crystal  symmetry  experiment  functional  stiffness matrix element C33 [GPa]  stiffness matrix element C44 [GPa]  Poisson's ratio (Hill)  polycrystalline P-wave velocity [km s⁻¹]  vt (polycrystal) [km s⁻¹]  elastic-constant Debye temperature TD [K]
β-Li3N  P63/mmc  Li3N (alpha, hexagonal, P6/mmm): Debye temperature = 670 K (single crystal, calorimetric, heat-pulse relaxation calorimetry)  DFT-PBEsol  180.4  43.89  0.218  8.783  5.276  853.8